First-principles data

La3Ru (Pnma, no. 62) by hybrid DFT (HSE06) => mean density of states in a window of roughly ±0.4 eV centred on E_F 0.865 states/eV per atom
(11-20)-oriented Ca4N2ClI surface (R-3m, no. 166), 3.7 Å film by hybrid DFT (HSE06) => γ_surf 0.52 J m-2
(11-20)-oriented RbLiRhF6 surface (P312, no. 149), 10.5 Å film by SevenNet-0+D3(BJ) (machine-learned potential) => γ_surf 0.70 J m-2
Zr3Ga5 (Cmcm, no. 63), Ti substitutional on Zr (9-fold site), 1 in 12 by DFT-PBEsol => ΔE_sub 0.43 eV
lutetium oxybromide (R-3m, no. 166), atomically thin sheet, 2 layers by r²SCAN+D4 => electron effective mass m* 0.88 m0
Sc4RhCu2Ga (R-3m), (10-10) surface, 4.0 Å film by SG4 (remark: doubtful: it includes the strain energy of another functional's geometry) => γ_surf 1.67 J m-2
(100)-oriented MgPbS2 surface (C2/m, no. 12), 22.5 Å film by WC (remark: doubtful: it includes the strain energy of another functional's geometry) => γ_surf 0.30 J m-2
Pt2S3Se (P3m1), neutral Cu interstitial, 36-atom cell, from the pure elements by vdW-DF2 (remark: doubtful: it includes the strain energy of another functional's geometry) => defect formation enthalpy ΔH_f 1.63 eV
Hf2ZrNi4Sb4 (I-42m, no. 121), neutral Sb-on-Hf antisite, 33-atom cell by DFT (r2SCAN) => mean radial shift ⟨Δr⟩ of the defect's first neighbours (negative if inward) -0.026 Å, maximum host-atom displacement 0.071 Å
ThSi2-type YSi2 (I41/amd), Sc substituting for Y, 1 in 10 by DFT (r2SCAN) => lattice constant a 3.920 Å, lattice constant c 14.83 Å, average of the 12 shortest interatomic distances from the doping site 3.036 Å, change in average atomic volume -0.654 %
(001)-oriented LaGa3 surface (C2/m, no. 12), 13.9 Å film by DFT (r2SCAN) => workfunction 3.89 eV
RbKMgH4 (I4mm, no. 107), neutral native K interstitial, 63-atom cell, from the pure elements by GAM => defect formation enthalpy ΔH_f 3.30 eV
(100)-oriented InAl5As6 surface (C2, no. 5), 18.3 Å film by PET-OMAD-S (machine-learned potential) => γ_surf 0.77 J m-2
(100)-oriented ordered K0.2Na0.8I surface (Immm, no. 71), 4.6 Å film by r²SCAN+D3(BJ)-ATM => calculated E_g (direct) 4.177 eV
KLiCu2Br4 (I222, no. 23), Zn substitutional on Li, 1 in 4 by hybrid DFT (HSE06) (remark: doubtful: it includes the strain energy of another functional's geometry) => ΔE_sub 3.72 eV
(101)-oriented praseodymium oxytelluride surface (I4/mmm, no. 139), 3.8 Å film by DFT (r2SCAN) => calculated energy gap 0.70 eV; vs observed: Pr2O2Te (I4/mmm): optical gap 2.6 eV (roughly, at an unstated temperature, from a diffuse-reflectance Tauc plot, on a powder)
(11-20)-oriented RhCu3Al6 surface (P3m1, no. 156), 4.1 Å film by DFT-PBEsol => mean density of states in a window of roughly ±0.2 eV centred on E_F 0.483 states/eV per atom
AlB3P3As (Pm), Si substituting for As, 1 in 8 by DFT (r2SCAN) => lattice constant a 5.683 Å, b 3.361 Å, lattice constant c 5.969 Å, average of the 4 shortest interatomic distances from the doping site 2.114 Å, change in average atomic volume -0.490 %
WPd12 (Im-3, no. 204) by PET-MAD-S 1.6 (machine-learned potential) => incompressibility 168 GPa
Cd2Zn4S2TeSe3 (C2, no. 5) by Stillinger-Weber (force field) => Debye temperature from elastic constants 222.8 K
ordered Fe3Ga0.5Al0.5 (P4/mmm, no. 123) by DFT (r2SCAN) => mean density of states in a window of roughly ±0.4 eV centred on E_F 0.450 states/eV per atom, spin polarization around the Fermi energy -45.12 %, largest atomic spin magnetic moment 2.580 Bohr magnetons
Sr2Cu2ZnO2S2 (I4/mmm, no. 139) by vdW-DF-cx => average volume per atom 15.6 Å³/atom
Ge4Si9C (Cm, no. 8) by PET-OMat-S (machine-learned potential) => VRH shear modulus G 57.45 GPa, E_VRH 140.3 GPa, Poisson's ratio (Hill) 0.221, hardness (Vickers, empirical estimate) 8.675 GPa, longitudinal wave speed c_L in a polycrystal 6.872 km s⁻¹, polycrystalline shear wave velocity 4.114 km s⁻¹
Ca3TaN3 (Cmcm, no. 63) by DFT-PBEsol => electron effective mass m* 0.69 m0
Ru4Ir5 (I4/mmm), (100) surface, 8.1 Å film by DFT (r2SCAN) => γ_surf 3.24 J m-2
KAgCdS2 (P2/c, no. 13), neutral Ag-on-Cd antisite, 30-atom cell, from the pure elements by hybrid DFT (HSE06) (remark: doubtful: it includes the strain energy of another functional's geometry) => defect formation enthalpy ΔH_f 1.88 eV
HfZrCoNi (Amm2, no. 38) by DFT-PBEsol (remark: without LO-TO splitting) => highest optical phonon frequency at Γ 224 1/cm
(11-20)-oriented Mn6CN2 surface (P-31m, no. 162), 7.1 Å film by hybrid DFT (HSE06) => magnetic moment per atom 2.12 Bohr magnetons per atom
Mg2NiIn8 (P4/mmm, no. 123), neutral interstitial B atom, 33-atom cell by DFT-PBEsol => mean density of states in a window of roughly ±0.4 eV centred on E_F 0.420 states/eV per atom
(100)-oriented PtNi3 surface (I4/mmm, no. 139), 5.4 Å film by optB88-vdW => magnetic moment per atom 0.62 Bohr magnetons per atom
ZrCoSi (P4/nmm), As substituting for Si, 1 in 8 by DFT (LDA) (remark: doubtful: it includes the strain energy of another functional's geometry) => ΔE_sub -0.33 eV
Sb5Se5S2 (C2/m, no. 12) by DFT-PBEsol => mean density of states in a window of roughly ±0.4 eV centred on E_F 0.302 states/eV per atom, VRH shear modulus G 10.68 GPa, E_VRH 29.19 GPa, Poisson's ratio (Hill) 0.367, longitudinal wave speed c_L in a polycrystal 2.977 km s⁻¹, polycrystalline shear wave velocity 1.366 km s⁻¹